crystal & space group & system & experiment & method & result \\
\hline
hexagonal Fe$_{3}$Sn & P6$_{3}$/mmc & ε$_{biax}$ = +0.5% in the (10$\bar{1}$0) plane & unstrained Fe3Sn (P63/mmc): volume = 13.98 Å³/atom (diffraction) & PBEsol & mean atomic volume 13.3 Å^3/atom \\
trigonal TaRe$_{2}$S$_{2}$Se$_{4}$ & P3m1 & - & - & r2SCAN-L & electronic DOS in a window of about ±0.2 eV centered on the Fermi energy 0.867 states/eV per atom \\